Simulation summary

PBEsol predicts that K₅Cl₃Br₂ in R-3m, No. 166 has a cell length a of 4.501 Å, a lattice parameter c of 55.25 Å, a crystal density of 2.373 g/cc, a mean distance to the closest neighbouring atom of 3.165 Å, a shortest Br–neighbor distance in the first coordination shell of 3.248 Å and a longest Br–neighbour distance in the first coordination sphere of 3.248 Å.
PBEsol gives rock-salt BaSe (+3.6% uniaxial strain parallel to [111]) a cell length a of 6.579 Å, a crystal density of 5.053 g/cc, a mean distance to the closest neighbouring atom of 3.289 Å, a shortest Ba–neighbor distance in the first coordination shell of 3.289 Å, a longest Ba–neighbour distance in the first coordination sphere of 3.289 Å and an average transverse strain of -1.142 %. Experimentally, unstrained BaSe (B1, Fm-3m) has a density of 5.02 g/cm³. Experimentally, unstrained BaSe (Fm-3m) has a = 6.59 Å (powder, X-ray diffraction).
PBE gives ZnBaSe₂ in P3m1, No. 156 (at p = 1.5 GPa) a cell length a of 4.378 Å, a lattice parameter c of 7.920 Å, a crystal density of 4.556 g/cc, a mean distance to the closest neighbouring atom of 2.622 Å, a shortest Ba–neighbor distance in the first coordination shell of 2.993 Å and a longest Ba–neighbour distance in the first coordination sphere of 3.187 Å.
PBEsol predicts that AlGaSb₂ in R3m, No. 160 ((0001) in-plane biaxial strain of -1%) has a cell length a of 4.300 Å, a lattice parameter c of 21.39 Å, a crystal density of 4.949 g/cc, a mean distance to the closest neighbouring atom of 2.643 Å, a shortest Ga–neighbor distance in the first coordination shell of 2.639 Å and a longest Ga–neighbour distance in the first coordination sphere of 2.646 Å.
PBE gives Al₃Ga₃P₅As in Pmm2, No. 25 (+1% uniaxial strain parallel to [100]) a cell length a of 3.963 Å, a lattice parameter b of 11.77 Å, a lattice parameter c of 5.507 Å, a crystal density of 3.360 g/cc, a mean distance to the closest neighbouring atom of 2.392 Å and a shortest Al–neighbor distance in the first coordination shell of 2.375 Å.
r2SCAN gives Zn₂CdMgS₄ in Amm2, No. 38 ((010) in-plane biaxial strain of +1.2%) a cell length a of 3.972 Å, a lattice parameter b of 7.771 Å, a lattice parameter c of 11.40 Å, a crystal density of 3.735 g/cc, a mean distance to the closest neighbouring atom of 2.391 Å and a shortest Cd–neighbor distance in the first coordination shell of 2.527 Å.
PBE predicts that zinc-blende ZnS in F-43m, No. 216 (at p = 2 GPa) has a cell length a of 5.396 Å, a crystal density of 4.119 g/cc, a mean distance to the closest neighbouring atom of 2.337 Å, a shortest S–neighbor distance in the first coordination shell of 2.337 Å, a longest S–neighbour distance in the first coordination sphere of 2.337 Å and a relative volume change of -2.654 %. When ZnS (cubic, F-43m) at ambient pressure is measured, a = 5.41 Å (300 K). When ZnS (sphalerite, F-43m) at ambient pressure is measured, the density is 4.1 g/cm³.
PBEsol predicts that GaInAsSb in Pmm2, No. 25 (at p = 2 GPa) has a cell length a of 5.400 Å, a lattice parameter b of 5.426 Å, a lattice parameter c of 3.020 Å, a crystal density of 7.153 g/cc, a mean distance to the closest neighbouring atom of 2.777 Å and a mean Ga-site bond distance (CN = 8) of 3.011 Å.
PBE+D3(BJ) predicts that Hf2TiSe6 in P-3m1 has a cell length a of 3.645 Å, a lattice parameter c of 17.95 Å, a crystal density of 7.065 g/cc, a mean distance to the closest neighbouring atom of 2.628 Å, a shortest Se–neighbor distance in the first coordination shell of 2.577 Å and a longest Se–neighbour distance in the first coordination sphere of 2.653 Å.
PBEsol predicts that AlGaIn₂O₆ in P-6m2, No. 187 ((0001) in-plane biaxial strain of +1.2%) has a cell length a of 3.333 Å, a lattice parameter c of 11.85 Å, a crystal density of 6.151 g/cc, a mean distance to the closest neighbouring atom of 1.967 Å, a shortest In–neighbor distance in the first coordination shell of 2.191 Å and a longest In–neighbour distance in the first coordination sphere of 2.193 Å.
PBE gives Pb4SnSeTe4 in Imm2 a cell length a of 4.569 Å, a lattice parameter b of 6.475 Å, a lattice parameter c of 22.94 Å, a crystal density of 7.519 g/cc, a mean distance to the closest neighbouring atom of 3.167 Å and a shortest Sn–neighbor distance in the first coordination shell of 3.159 Å.
PBEsol predicts that Mn₈Zr₃Si in P3m1, No. 156 (-1.2% uniaxial strain parallel to [0001]) has a cell length a of 4.796 Å, a lattice parameter c of 7.835 Å, a crystal density of 7.886 g/cc, a mean distance to the closest neighbouring atom of 2.473 Å, a shortest Zr–neighbor distance in the first coordination shell of 2.712 Å and a longest Zr–neighbour distance in the first coordination sphere of 2.982 Å.